At the SevenNet-l3i5 (machine-learned potential) level, Zr3IrCo2 [P-3m1] (remark: not the ground state; without LO-TO splitting) shows a highest zone-center phonon of 187 cm⁻¹. At the HSE06+BSE level, SO2 (sulfur dioxide) [P2_1] (P = 0.5 GPa) shows a binding energy of the lowest direct exciton of 3.675 eV and an energy of the lowest bright exciton of 1.243 eV. At the PBEsol level, BaCa2Zn2Ga2 [R-3m] shows a volume of 26 Å³ per atom. According to MGGAC, Ta3W [Immm] ([100]–[010] shear strain: +1.8%) has a density of states within about 0.2 eV of the Fermi level of 0.863 states/eV per atom and a mean Fermi velocity of 5.124 10⁵ m/s. At the r²SCAN level, YbRu2O4 [P2/m] shows a density of states within about 0.4 eV of the Fermi level of 0.490 states/eV per atom. At the PET-OMAD-S (machine-learned potential) level, AgNa2Cl3 [P-3m1] shows a lowest optical phonon at the zone centre (negative if imaginary) of 68.18 cm⁻¹. According to PBEsol+DMFT, Mn3Ir4Ga [Pmmm] (biaxially strained by -2.4% in the (001) plane) has a largest lasting moment of a d shell in the paramagnet of 2.709 μB and a largest instantaneous moment of a d shell of 3.102 μB. According to PET-MAD-S 1.6 (machine-learned potential), TaTi3C4 [Pm-3m] has a longitudinal speed of sound in a polycrystal of 8.077 km/s, a transverse speed of sound in a polycrystal of 4.888 km/s and an elastic Debye temperature of 735.2 K. According to r²SCAN, LaTiNi [Pnma] has a density of states within about 0.4 eV of the Fermi level of 0.973 states/eV per atom, a shear modulus (Hill average) of 18.45 GPa, a Young's modulus (Hill average) of 51.06 GPa, a Poisson's ratio (Hill average) of 0.384, a longitudinal speed of sound in a polycrystal of 3.845 km/s and a transverse speed of sound in a polycrystal of 1.671 km/s. At the HSE06 level, stannite Cu2HgSnSe4 shows a calculated band gap of 0.3 eV. Experiment gives Cu2HgSnSe4 (I-42m) a band gap of 0.17 eV (stannite, 300 K, direct). According to PBEsol, CuNb2Sb3 [P-4m2] (remark: without LO-TO splitting) has a highest zone-center phonon of 229 cm⁻¹. According to MACE-MPA-0 (machine-learned potential), MgHf2Pt4Zn [R-3m] (ε_[0001] = +1.2%, uniaxial) has a volume of 17 Å³ per atom. At the PBEsol level, ordered Ta2In0.5Ga0.5 [C2/m] (biaxially strained by +1% in the (001) plane) shows a density of states within about 0.2 eV of the Fermi level of 0.815 states/eV per atom, an energy relative to the unstrained cell of 1.793 meV/atom and a mean in-plane stress, positive in tension of 1.645 GPa. According to PBEsol, Ca2SnZnO4 [P2/m] (at 16 GPa) has a median energy of the optical transitions of 5.572 eV. At the PBEsol level, MnFe4Al3 [P4/mmm] (ε_[001] = -2%, uniaxial) (remark: doubtful: the run may have ended in a false, metastable or unconverged electronic or spin state) shows a magnetic moment of 0.3 μB per atom. At the LDA level, VSnO4 [I4_1md] (90-degree spiral spin configuration) shows a density of states within about 0.4 eV of the Fermi level of 0.424 states/eV per atom, a largest spin moment on one atom of 0.806 μB and an energy relative to the parallel start of 45.84 meV per V atom. At the CHGNet 0.3.0 (machine-learned potential) level, MgTe [Fm-3m] (-0.5% uniaxial strain along [001]) shows a volume of 27 Å³ per atom. When unstrained MgTe (P63mc) is measured, the volume is 32.42 Å³/atom (diffraction). According to HSE06, Ba3GeBr2 [Immm] (remark: doubtful: it includes the strain energy of another functional's geometry) has a formation energy of -1.6 eV per atom. According to LDA, AuAlTe2 [I-42d] has a bulk modulus of 62 GPa. According to HISS, AuIn2 [Fm-3m] ([001]–[110] shear strain: +3.6%) has a calculated band gap of 0.0 eV. In the lab, unstrained AuIn2 (Fm-3m) shows a band gap of 0 eV (a metal, no gap). At the r²SCAN level, NaTbO2 [C2/m] (P2/m atomic arrangement with 50% mixed pairs) shows a largest spin moment on one atom of 5.810 μB. At the LDA (VWN) level, V7Ru [I4/mmm] shows a density of states within about 0.2 eV of the Fermi level of 1.110 states/eV per atom. According to SG4, IrSn8 [P-62m] has a density of states within about 0.2 eV of the Fermi level of 0.481 states/eV per atom. According to LDA, GeSnO3 [R3m] has a calculated band gap of 1.2 eV.